Simulation summary

As measured, undoped Ca2SnO4 (Pbam) has a band gap of 5.05 eV. WC predicts that Au substituting for Sn (Au_Sn) in dicalcium stannate (Ca2SnO4) (space group Pbam, no. 55) (site fraction 1/4) (remark: doubtful) has a calculated maximum gap around the Fermi energy of 0.601 eV.
As measured, TiS2 (P-3m1) has a band gap of 0.3 eV (give or take 0.1, an indirect gap, at an unstated temperature, by angle-resolved photoemission, on a nearly stoichiometric sample). SCAN+rVV10 gives Pt substituting for Ti (Pt_Ti) in 1T-titanium disulphide (site fraction 1/9) a calculated maximum gap around the Fermi energy of 0.363 eV and a calculated HOMO-LUMO gap of 0.363 eV.